{"compound": "RbAg2FeV2O8", "space_group": "P-3, #147", "experiment": "ordered moment = 3.3 μB (for Fe, 1.5 K, neutron powder diffraction)", "method": "HSE", "magnitude of the largest Fe magnetic moment within atomic spheres [μB]": 4.08}